hexagonal ordered Zr0.5Ti0.5Ge (space group P-6m2, hexagonal), relaxed from P-6m2
functional: vdW-DF-cx
volume: 19 Å³ per atom

monoclinic GaIn10Ge (space group C2, monoclinic)
functional: PET-OMAD-S (machine-learned potential)
volume: 24 Å³ per atom

orthorhombic ordered SnZr0.5Ti0.5O3 (space group Pmm2, orthorhombic)
functional: MACE-MPA-0 (machine-learned potential)
remark: doubtful: it relaxed to a cell whose proportions differ from the given one's by over 8%
volume: 15 Å³ per atom

orthorhombic ordered W0.75Mo0.25S2 (space group Imm2, orthorhombic), ε_biax = +2.25% in the (010) plane
functional: PET-OMAD-S+D3(BJ) (machine-learned potential)
volume: 17 Å³ per atom

willemite-II trisilicon tetranitride (space group I-43d, cubic), at 12 GPa
functional: SevenNet-0 (machine-learned potential)
volume: 9 Å³ per atom
measured: Si3N4 (P63/m) at ambient pressure: volume 10.40 Å³/atom (295 K, diffraction)

W7Mo (space group P-4m2), -2% uniaxial strain along [110]
functional: DFT (PBEsol)
volume: 16 Å³ per atom

hcp thulium, ε_biax = +3% in the (0001) plane
functional: CHGNet 0.3.0 (machine-learned potential)
volume: 31 Å³ per atom
measured: unstrained Tm (P63/mmc): volume 30.27 Å³/atom (diffraction)

orthorhombic NiHg2F4 (space group Imma, orthorhombic)
functional: PBE+U
volume: 17 Å³ per atom

WC-type TaC (space group P-6m2), at 3 GPa
functional: SevenNet-0 (machine-learned potential)
volume: 12 Å³ per atom
measured: TaC (Fm-3m) at ambient pressure: volume 11.04 Å³/atom (diffraction)

anhydrite (anhydrous calcium sulfate), ε_biax = -1.6% in the (001) plane
functional: DFT (PBEsol)
volume: 12 Å³ per atom
measured: unstrained CaSO4 (Cmcm): volume 12.73 Å³/atom (diffraction)

hexagonal NaPd2 (space group P63/mmc, hexagonal), ε_biax = -1.2% in the (0001) plane
functional: DFT (PBE)
volume: 18 Å³ per atom

rock-salt scandium monophosphide
functional: DFT (PBEsol)
volume: 18 Å³ per atom
measured: volume 18.74 Å³/atom (diffraction)